DFT results

| crystal | space group | system | method | remark | result | lab value |
|---|---|---|---|---|---|---|
| MgZnCl4 | P-4m2 | Se incorporated on the Cl sublattice (Se_Cl) (next to 2 Zn), dopant: Se, 3.12% | r2SCAN+D3(BJ) | - | lattice constant a 3.757 Å; lattice constant c 10.49 Å; mean distance from the doped site to its 2 nearest neighbours 2.391 Å; change in volume per atom 0.620 % | - |
| W3Mo2 | I4/mmm | neutral W monovacancy (V_W) (next to 4 Mo and 4 W), 25-site supercell, μ_W at the W-rich limit | PET-OMat-S (machine-learned potential) | - | formation energy 3.1 eV | - |
| HgZnF4 | Cmmm | - | LDA | - | calculated band gap 1.1 eV | - |
| Li4Ga4Al2SnGe | Cm | - | PBEsol | - | density of states within about 0.4 eV of the Fermi level 0.273 states/eV per atom; energy of mixing from Li2Ga2AlGe and Li2Ga2AlSn in the P1 structure 3.037 meV/atom | - |
| W2Se3S | Cm | 2D sheet, 1-layer slab | r2SCAN | doubtful | ionization potential 5.6 eV | - |
| BeTiCTe | R3m | (11-20) surface, 6.7 Å film | PBEsol | doubtful: the cells may differ in a second way, such as a distortion that only some of them made, so their differences needn't come from the stated change | calculated smallest direct gap 0.945 eV | - |
| CdScInO4 | R3m | - | LDA | - | calculated smallest direct gap 1.150 eV | - |
| Ga2InSb3 | P3m1 | Si incorporated on the In sublattice (Si_In), 1-in-4 replacement | PBEsol | - | lattice constant a 4.422 Å; lattice constant c 10.71 Å; mean distance from the doped site to its 4 nearest neighbours 2.625 Å; change in volume per atom -1.275 % | - |
| Ru3Cu | P-6m2 | - | PET-OMAD-S (machine-learned potential) | - | elastic constant C44 103.2 GPa; Poisson's ratio (Hill average) 0.286; longitudinal speed of sound in a polycrystal 6.053 km/s; transverse speed of sound in a polycrystal 3.311 km/s; elastic Debye temperature 467.1 K | - |
| Mg3Au (0001) surface | P63/mmc | film thickness 8.5 Å | PBE | - | work function 3.2 eV | - |
| TaNb3Co8 | R3m | - | SevenNet-0 (machine-learned potential) | - | shear modulus (Hill average) 53.60 GPa; Young's modulus (Hill average) 147.8 GPa; elastic constant C11 280.2 GPa; elastic constant C12 167.4 GPa; elastic constant C13 159.8 GPa; elastic constant C33 287.4 GPa | - |
| Li2MnO2 (0001) surface | P-3m1 | film thickness 5.2 Å | PBEsol | - | ionization potential 1.7 eV | - |
| Cd4TeS3 | P-43m | P substituting for S, 1 in 12 | PBE+D4 | - | calculated widest gap near the Fermi level 0.532 eV; calculated gap between filled and empty levels 0.000 eV | - |
| scheelite-type RbTcO4 | I41/a | - | PBEsol | - | density 3.703 g/cm³; mean distance to the nearest neighbour 1.912 Å; lattice constant a 5.821 Å; lattice constant c 13.09 Å; mean distance from Rb to its 8 nearest neighbours 2.941 Å | a = 5.758, c = 13.54 Å (diffraction) |
| CuGaGe2O6 | R3 | neutral Cu monovacancy (V_Cu), 40-atom supercell | LDA | - | mean outward shift of the defect site's first shell of neighbours 0.020 Å; largest shift of a host atom 0.177 Å | - |
| BaHfN2 | R3m | - | PBE | - | calculated smallest direct gap 2.318 eV | BaHfN2 (P4/nmm): smallest direct gap = 2.18 eV (298 K, diffuse reflectance) |